Simulation summary

Within LDA, ScZrTi2Bi2 (No. 107) is found to have an electronic DOS in a window of about ±0.2 eV centered on the Fermi energy of 0.831 states/eV per atom.
K3VO4 (I-42m) (-2% biaxial strain in the (001) plane) was studied in r2SCAN, where its unit-cell parameter a equals 5.484 angstrom, its lattice parameter c equals 10.56 angstrom, its theoretical density equals 2.428 g/cm^3, its mean distance to the closest neighbouring atom equals 2.058 angstrom, its distance from oxygen to the closest atom in its first coordination shell equals 1.719 angstrom and its longest O bond length in the first coordination shell equals 1.719 angstrom. When unstrained K3VO4 (I-42m) is measured, a = 5.93, c = 8.11 Å (diffraction).
Within PET-OMat-S (machine-learned potential), GaB2 (No. 191) is found to have a mean atomic volume of 9.8 Å³/atom.
Within PBEsol, AuIn (C2/m) is found to have an electronic DOS in a window of about ±0.2 eV centered on the Fermi energy of 0.354 states/eV per atom, an average electron speed at the Fermi level of 12.74 10⁵ m/s, a Voigt–Reuss–Hill shear modulus of 10.07 GPa, an isotropic Young's modulus in the Voigt–Reuss–Hill (VRH) scheme of 28.31 GPa, a Poisson's ratio (Hill) of 0.406 and a longitudinal sound velocity vl (polycrystalline) of 2.313 km s⁻¹.
Within PET-OMAD-S (machine-learned potential), TiSnS2Se2 (Imm2) (remark: without LO-TO splitting) is found to have a top zone-centre optical mode of 331 1/cm.
Sr4S3Se (No. 221) was studied in PBEsol, where its calculated band gap equals 2.22 eV.
Within HSE12s, HfMoSi4C6 (No. 25) is found to have an electronic DOS in a window of about ±0.4 eV centered on the Fermi energy of 0.131 states/eV per atom.
Cs2KAt3 (No. 164) was studied in PBEsol, where its formation energy from the elements equals -1.48 eV atom⁻¹.
GaBrI2 (No. 8) (at the lattice parameters of AlBrI2) was studied in PET-OMAD-S+D3(BJ) (machine-learned potential), where its lowest Γ-point phonon frequency excluding acoustic modes (imaginary reported as negative) equals 31.81 1/cm.
V3Mo5 (No. 123) (under an applied pressure of 8 GPa) was studied in PBEsol, where its mean atomic volume equals 13.9 Å³/atom.
Within AM05, Nb2Pt (No. 140) is found to have an electronic DOS in a window of about ±0.2 eV centered on the Fermi energy of 0.917 states/eV per atom.
Al8P7As (No. 156) was studied in PBEsol, where its S-wave velocity of the polycrystalline material equals 4.123 km s⁻¹ and its Debye temperature derived from elastic moduli equals 497.9 K.
Na2AcBiSe4 (No. 10) was studied in SOGGA11, where its hole conductivity effective mass (directional harmonic mean) equals 0.596 m₀.
ScInN2 (No. 166) was studied in PBEsol (remark: without LO-TO splitting), where its top zone-centre optical mode equals 609 1/cm.
Within r2SCAN, SrYO4 (No. 8) (remark: doubtful: a missing or small moment may come from starting with too little spin, or none) is found to have an electronic DOS in a window of about ±0.2 eV centered on the Fermi energy of 1.049 states/eV per atom.
CaNiRuSi2 (No. 119) was studied in PBEsol (remark: without LO-TO splitting), where its top zone-centre optical mode equals 410 1/cm.
Within WC, La2RhGa (No. 123) is found to have a formation energy from the elements of -0.55 eV atom⁻¹.
PdIn2 (No. 129) was studied in mBEEF (remark: doubtful: it includes the strain energy of another functional's geometry), where its formation energy from the elements equals -0.32 eV atom⁻¹.
Within PBEsol, MgCdSe2 (Pmn21) (remark: without LO-TO splitting) is found to have a top zone-centre optical mode of 270 1/cm.
Mg2Sc6BO (No. 225) was studied in PBEsol, where its mean atomic volume equals 19.2 Å³/atom.
Within DD-r2SCANH, Ga4Al3PAs6 (R3m) (+3% uniaxial strain along [0001], other dimensions held) is found to have a calculated lowest direct band-gap energy E_dir of 1.623 eV.
TiMo2Ru (No. 139) was studied in PBEsol, where its formation energy from the elements equals -0.23 eV atom⁻¹.
TiAgCuSn (F-43m) (on the lattice of TiRhCuSn) was studied in vdW-DF2 (remark: doubtful), where its net magnetization equals 0.00 μ_B/atom.
MgZn2O3 (No. 156) (+3% equibiaxial strain in (0001)) was studied in HSE06, where its calculated band gap equals 2.75 eV. Experimentally, MgZn2O3 (alloy, P63mc) has a band gap of 3.99 eV (film, optical transmission).
SiO2 (No. 4) was studied in PET-OMat-S (machine-learned potential), where its mean atomic volume equals 15.6 Å³/atom. As measured, SiO2 (P3121) has a volume of 12.58 Å³/atom (diffraction).
TiSi3C4 (No. 156) (under an applied pressure of 2.5 GPa) was studied in PBEsol+DMFT, where its largest persistent d-electron local moment in the paramagnet equals 0.037 μ_B and its max. instantaneous d moment equals 1.470 μ_B.
LaAuSe2 (No. 58) (-1.5% equibiaxial strain in (010)) was studied in HSE06, where its unit-cell parameter a equals 6.492 angstrom, its b equals 7.737 angstrom, its lattice parameter c equals 4.544 angstrom, its theoretical density equals 7.185 g/cm^3, its mean distance to the closest neighbouring atom equals 2.585 angstrom and its distance from lanthanum to the closest atom in its first coordination shell equals 3.024 angstrom.
Within PBEsol, Nb2TaMo4 (No. 160) is found to have a calculated band gap of 0.00 eV.
Sn7GeAs8Se8 (No. 3) (under an applied pressure of 4 GPa) was studied in r2SCAN+D3(BJ) (remark: without LO-TO splitting), where its top zone-centre optical mode equals 299 1/cm.
Within r2SCAN, CoPS (No. 31) (remark: without LO-TO splitting) is found to have a top zone-centre optical mode of 470 1/cm.
Fe3Pt6Mn2Ni (No. 12) was studied in PBEsol (remark: not the ground state), where its mean atomic volume equals 13.6 Å³/atom.
Within PBEsol+DMFT, Co2NiSi3P6 (No. 5) (+1.2% equibiaxial strain in (010)) is found to have a largest persistent d-electron local moment in the paramagnet of 0.349 μ_B, a max. instantaneous d moment of 1.434 μ_B and a quasiparticle mass enhancement 1/Z of 1.433.